Computed values

| crystal | space group | theory | result | observed |
|---|---|---|---|---|
| K4HgO2F2 | I4/mmm | r2SCANh | net moment 0.00 μB per atom | - |
| Ba3Dy4O9 | R32 | DFT (r2SCAN) | volume 17.0 Å³ per atom | Ba3Dy4O9 (R3): volume = 17.13 Å³/atom (diffraction) |
| Sr2CdUO6 | P2_1/c | DFT (r2SCAN) | net moment 0.00 μB per atom | - |
| Fe3S2Br5 | Imm2 | r2SCAN+U+rVV10 | calculated band gap 1.40 eV | - |
| VCr2H5 | P63/mmc | DFT (r2SCAN) | volume 6.6 Å³ per atom | - |
| RbSbF6 (rubidium hexafluoroantimonate) | C2/m | DFT-PBE | energy of formation -2.55 eV per atom | - |
| Pd2IBrCl2 | P1 | r2SCAN+rVV10 | volume 25.3 Å³ per atom | - |
| Cs4ThO4 | C2/m | r2SCAN+rVV10 | energy of formation -2.26 eV per atom | - |